[HSE06 hybrid DFT] Pb3Sn3SeS5 [Cm]: volume = 27.5 Å³/atom
[HSE06 hybrid DFT] CrGeN₂ [P6₃/mmc, no. 194]: volume = 9.8 Å³/atom
[r2SCAN meta-GGA] Cd₂Hg₃S₃Se₂ [Imm2, no. 44]: volume = 27.1 Å³/atom
[vdW-DF3-opt1] Ga2AlPTe3 [Cm]: volume = 27.3 Å³/atom
[HSE06 hybrid DFT] Co2ZnSn [Fm-3m], +1.6% biaxial strain in the (110) plane (remark: doubtful): volume = 15.5 Å³/atom
[HSEsol] Ag2CdSe4 [I41/a], at 4 GPa (remark: doubtful: the cell's symmetry or starting geometry may have kept it from a lower structure): volume = 20.9 Å³/atom
[GGA-PBEsol] SnPtO₄ [P2/m, no. 10]: volume = 11.4 Å³/atom
[GGA-PBEsol] scheelite-type strontium molybdate, ε_biax = +4.5% in the (100) plane: volume = 15.0 Å³/atom [experimental value: unstrained SrMoO4 (I41/a): volume = 14.59 Å³/atom (diffraction)]
[GGA-PBEsol] VPt [Pm3̄m, no. 221]: volume = 14.6 Å³/atom [experimental value: VPt (P4/mmm): volume = 14.08 Å³/atom (diffraction)]
[rev-vdW-DF2] Ge4SSeTe2 [R3m], -0.5% biaxial strain in the (0001) plane: volume = 25.4 Å³/atom
[mBEEF] TiAu₄ [I4/m, no. 87], ε_biax = +2.4% in the (110) plane: volume = 16.8 Å³/atom
[vdW-DF3-opt2] PbSe2 [I4/mcm], +1.5% biaxial strain in the (001) plane: volume = 27.3 Å³/atom